Computed values

WC predicts that orthorhombic Ag2 Mg1 (No. 71) (uniaxial strain ε = -0.75% along [001]) has a N(E) within ~0.2 eV of E_F of 0.291 states/eV per atom and a ⟨v_F⟩ of 12.33 10⁵ m/s.
r2SCAN predicts that tetragonal Br1 I1 Li2 (No. 123) (remark: without LO-TO splitting) has a top zone-centre optical mode of 257 cm⁻¹.
r2SCAN gives tetragonal Al12 Mo1 Ta1 Ti2 (No. 123) a V/N of 15.4 A^3/atom.
r2SCAN predicts that rock salt InTe (pressurized to 2 GPa) has a cell length a of 6.149 Å, a D_calc of 6.925 g/cc, an avg. NN distance r_NN of 3.075 Å, a minimum first-shell distance around Te of 3.075 Å, a longest Te–X distance (X = first-shell neighbor) of 3.075 Å and a volumetric strain of -3.926 %. Experimentally, InTe (Fm-3m) at ambient pressure has a = 6.154 Å. Experimentally, InTe (I4/mcm) at ambient pressure has a density of 6.29 g/cm³ (298 K).